Calculated properties

formula, symmetry, method, cell volume per atom [Å³/atom], measured
RuPt, Pmma, BEEF-vdW, 15, -
Sc2Te3, R-3c, r2SCAN, 31, "Sc2Te3 (Fddd): volume = 29.41 Å³/atom (298 K, diffraction)"
GaAl3As2Sb2, Cm, PBEsol, 26, -
Ir5Au, P4/mmm, PET-OMat-S (machine-learned potential), 15, -